Calculated properties

Crystal; Symmetry; Functional; Remark; Theoretical E_gap [eV]; experiment
ErFeO3; Pnma; HSE06; 4f levels left out; 3.66; ErFeO3 (Pnma): band gap = 2.1 eV (nanostructure)
Ca2 Ge2 Sb1; P4/mbm; HSE06; -; 0.00; -
In2 Si1 Te1; I4̄2d; GW (G0W0@r2SCAN); -; 1.16; -
Cu2 Mn3 Pd7; Fmmm; r2SCAN; -; 0.00; -
Ca1 Mn2 P2; P3̄m1; HSE06; -; 1.54; -
GdCoRu; Imma; HSE06; -; 0.00; -
Br4 Cu1 K1 Na1; P1̄; HSE06; -; 1.81; -
F4 Mo1 O2 Rb2; Ama2; HSE06; -; 5.12; -